{"compound": "demicheleite-(Br) (bismuth sulfobromide)", "space_group": "Pnma", "measured": "a = 8.02, b = 4.01, c = 9.7 Å (diffraction, on the paper's own axes), density = 6.83 g/cm³ (298 K, X-ray)", "method": "PBE+D3(BJ)", "lattice constant a [Å]": 8.154, "lattice constant b [Å]": 4.054, "lattice constant c [Å]": 9.731, "density [g/cm³]": 6.628, "mean distance to the nearest neighbour [Å]": 2.769, "shortest distance from Bi to its first shell of neighbours [Å]": 2.630}